Simulation summary

- Li3Ta2NbCo3Al3 [Imm2]: HSE06 hybrid DFT Debye characteristic temperature from elastic data 533.2 K
- GeSb2Zr6 [#189]: r2SCAN+SOC (remark: doubtful: it includes the strain energy of another functional's geometry) formation energy -0.81 eV per atom
- InPt5(010) [#65], 17.9 Å slab: optB88-vdW density of states N(E) averaged over approximately EF ± 0.2 eV 0.943 states/eV per atom
- CoGa2Mg(010) [#14], 3.6 Å slab: r2SCAN meta-GGA E_vac − EF 4.33 eV
- CaPtSn [P-62m], (10-10) surface, 19.1 Å film: r2SCAN meta-GGA density of states N(E) averaged over approximately EF ± 0.2 eV 0.417 states/eV per atom
- La2InGaO6 [C2/m]: SevenNet-l3i5 (machine-learned potential) bulk modulus B0 146 GPa
- Ag5Au4In, thin film exposing the (100) face, ≈7-Å-thick layer with the outermost Ag substituted by Pt, indices in the ordered crystal's lattice basis: HSE06 hybrid DFT (remark: doubtful) E_vac − EF 5.00 eV
- AuBi3Cu5Sn3 [#156], neutral vacant Sn site (site 2 of 3), 36-atom simulation cell: HSE06 hybrid DFT density of states N(E) averaged over approximately EF ± 0.4 eV 0.329 states/eV per atom
- BaPd2Sn2 [#129]: HSE06 hybrid DFT calculated bandgap 0.00 eV
- Co3CuNb2 [#166], neutral Co-on-Nb antisite defect, 24-atom simulation cell: HISS (remark: doubtful: the cells may be in different spin or electronic states, so their differences needn't come from the stated change) density of states N(E) averaged over approximately EF ± 0.4 eV 0.389 states/eV per atom, total spin magnetic moment of the cell 28.81 μ_B
- CaSi3 [#139], Al substituting for Si (site 2 of 2), 1 in every 48 substituted: PET-OMat-S (machine-learned potential) substitution energy -0.10 eV
- CuPd3Sb4Sr2 [#115], Bi substituting for Sb (site 3 of 3), 1 in every 16 substituted: PET-OMAD-S (machine-learned potential) substitution energy 0.48 eV
- CuLaMgP2(11-20) [#156], 8.2 Å slab: mBEEF ionisation energy 3.99 eV
- Cl2HRb3(11-20) [#164], 9.0 Å slab: mBEEF calculated bandgap 3.15 eV
- HfS4Se2Sn2 [#12], ultrathin sheet, 2-layer stack: HSE06+D3(BJ) ionisation energy 6.63 eV
- Ag3Al5 [#115], Pd substituting for Ag (next to 4 Ag and 8 Al), 1 in every 12 substituted: mBEEF density of states N(E) averaged over approximately EF ± 0.4 eV 0.354 states/eV per atom
- BrI3Mg2 [#6], ultrathin sheet, 1 layer thick: r2SCAN+D3(BJ) conduction band minimum below the vacuum level 2.36 eV
- Si2Ti3 [#127]: DFT (PBEsol) formation energy -0.84 eV per atom
- CuNiV2 [#123]: DFT (PBEsol) atomic volume 11.8 Å³/atom
- Al3Ti4, thin film exposing the (0001) face, thickness ~11 Å, Ga replacing the outermost Al atoms: r2SCAN meta-GGA (remark: doubtful) magnetization M 0.32 μB per atom
- BaNiO2 [P3121]: r2SCAN meta-GGA atomic volume 16.4 Å³/atom; vs measured: BaNiO2 (Cmcm): volume 15.58 Å³/atom (diffraction)
- Cl5NiRb2(100) [#107], 7.0 Å slab: r2SCAN+rVV10 maximum local spin moment 0.848 μ_B
- AsGa4InP4(11-20) [#160], 7.9 Å slab: HSE06 hybrid DFT conduction band minimum below the vacuum level 3.81 eV
- N2Te3Y4 [#12]: PET-MAD-S 1.6 (machine-learned potential) (remark: without LO-TO splitting) highest-frequency Γ mode without LO–TO splitting 628 cm-1
- Al6CoRh2Ru3(001) [#71], 12.5 Å slab: HSE06 hybrid DFT (remark: doubtful: it includes the strain energy of another functional's geometry) γ_surf 2.44 J m⁻²
- tetragonal zircon BiO4V [#141], Co substituting for Bi, with 12.5% cobalt: HSE06 hybrid DFT a-axis lattice constant 7.207 Å, c 6.447 Å, relative change in volume per atom -2.232 %
- CeMn4Cu3O12 [Im-3], Fe substituting for Cu, 1 in 6: HSE06 hybrid DFT (remark: doubtful) total spin magnetic moment of the cell 23.49 μ_B, maximum local spin moment 3.334 μ_B
- Ca3Cu7Ga2 [#12]: SOGGA density of states N(E) averaged over approximately EF ± 0.4 eV 0.463 states/eV per atom
- Ba2AuGa3Ge4 [P-4m2], neutral Ga vacancy (5-fold site), 30-atom cell, from the pure elements: r2SCAN+SOC (remark: doubtful: it includes the strain energy of another functional's geometry) formation energy E_f 1.12 eV
- BaO3Ti [#20], Cs substituting for Ba (site 1 of 2), 1 in every 6 substituted: DFT (PBEsol) calculated largest energy gap near the Fermi level 1.916 eV, calculated E_LUMO − E_HOMO 0.000 eV; vs measured: BaO3Ti (P4mm): band gap 3.3 eV (n-type)
- CoHfMnNb [#216], neutral Hf-on-Mn antisite defect, 32-atom simulation cell: HSE06 hybrid DFT total spin magnetic moment of the cell 12.08 μ_B, maximum local spin moment 1.771 μ_B
- AuC2Rb [#123], Na substituting for Rb, 1 in every 8 substituted: optB88-vdW (remark: doubtful: it includes the strain energy of another functional's geometry) substitution energy 0.67 eV